Simulation summary

Lu1 N1 Sc2 [No. 166]; MS-PBEl; average volume per atom: 19.4 Å³ per atom
ferroelectric LiNbO3 [No. 161]; TM (remark: doubtful: the cell isn't fully relaxed); average volume per atom: 10.5 Å³ per atom [measured: volume = 10.61 Å³/atom (293 K, diffraction)]
TaNbV2O10 [Amm2]; DFT-r2SCAN; average volume per atom: 15.4 Å³ per atom
Ag1 Pd1 Sr2 [No. 160]; DFT-r2SCAN; average volume per atom: 35.4 Å³ per atom
C1 Hf2 N1 [No. 141]; DFT-PBEsol; average volume per atom: 11.8 Å³ per atom
Cu2 Ni3 Y1 [No. 191], +1.5% biaxial strain in the (0001) plane; DFT-PBEsol; average volume per atom: 13.7 Å³ per atom
ordered Mg0.75Hg0.25Te [No. 215], at 4 GPa; DFT-r2SCAN; average volume per atom: 31.3 Å³ per atom
In3Ga2AlP6 [Pmm2]; DFT-r2SCAN; average volume per atom: 22.9 Å³ per atom
ordered Mg0.8Hg0.2S [No. 160]; DFT-PBEsol; average volume per atom: 23.1 Å³ per atom
ordered Cd0.6Zn0.4Se0.4Te0.6 [No. 44], +1% biaxial strain in the (010) plane; PET-OMat-S (machine-learned potential); average volume per atom: 31.2 Å³ per atom
blue gold (AuIn2); DFT (LDA); average volume per atom: 22.4 Å³ per atom [measured: volume = 22.91 Å³/atom (diffraction)]
Au1 Ga1 O2 [No. 166], at 20 GPa; r2SCAN+rVV10; average volume per atom: 10.9 Å³ per atom
NaLi5Br2I4 [Cmmm]; DFT-r2SCAN; average volume per atom: 26.3 Å³ per atom
Ag1 Bi1 F4 [No. 141], +2.4% biaxial strain in the (001) plane; DFT-HSE06; average volume per atom: 15.9 Å³ per atom
B1 In2 Pt2 [No. 71]; PET-MAD-S 1.6 (machine-learned potential); average volume per atom: 16.5 Å³ per atom
Mo1 S1 Se3 V1 [No. 156]; r2SCAN+D3(BJ); average volume per atom: 19.7 Å³ per atom
Ca4 Ge1 S5 [No. 79]; DFT-r2SCAN; average volume per atom: 22.8 Å³ per atom
As2 Bi1 Cs1 Zn4 [No. 123], at 0.5 GPa; DFT-HSE06; average volume per atom: 25.5 Å³ per atom
NiGe [Pmmn]; DFT (LDA); average volume per atom: 12.3 Å³ per atom [measured: NiGe (Pnma): volume = 13.40 Å³/atom (diffraction)]
B1 Dy1 Pt1 Rh2 [No. 123]; DFT-PBEsol; average volume per atom: 14.6 Å³ per atom
Sb2SeTe2 [C2/m]; PBEsol+D3(BJ); average volume per atom: 28.2 Å³ per atom [measured: Sb2SeTe2 (R-3m): volume = 30.32 Å³/atom (302 K, diffraction)]
Sc3GeC [Pm-3m]; SevenNet-0 (machine-learned potential); average volume per atom: 17.4 Å³ per atom
Al2 Mn1 Te4 [No. 121]; DFT-PBEsol; average volume per atom: 30.3 Å³ per atom
Cu1 Fr1 Na1 Po2 [No. 119]; PET-MAD-S 1.6 (machine-learned potential) (remark: doubtful: it relaxed to a cell whose proportions differ from the given one's by over 8%); average volume per atom: 35.0 Å³ per atom
Pb1 S1 Se1 Sn1 [No. 160], at 3 GPa; DFT-PBEsol; average volume per atom: 24.8 Å³ per atom
Pb3 S3 Se2 Sn2 [No. 160], at 2 GPa; DFT-r2SCAN; average volume per atom: 26.0 Å³ per atom
Sr2CN2O [R-3m]; DFT-r2SCAN; average volume per atom: 17.0 Å³ per atom
ordered W0.5Mo0.5 [No. 67]; optPBE-vdW; average volume per atom: 16.1 Å³ per atom
Ge2 Si4 Ta3 [No. 21]; SevenNet-l3i5 (machine-learned potential); average volume per atom: 15.3 Å³ per atom
Mg2TeSe [P-4m2]; OFR2; average volume per atom: 29.1 Å³ per atom
TaTiNb4Si4 [P4/m], +1% biaxial strain in the (001) plane; DFT-PBEsol; average volume per atom: 15.6 Å³ per atom
Ge6 S1 Se1 Te4 [No. 156], -3% biaxial strain in the (0001) plane; r2SCAN+rVV10; average volume per atom: 24.9 Å³ per atom